Benchmark for Tb2NiMnO6 (P21/c)

Highest zone-center phonon (calculated without LO-TO splitting). Calculations give 649 cm⁻¹ with r²SCAN+U. Measurements give 645 cm⁻¹ (polycrystal, Raman scattering).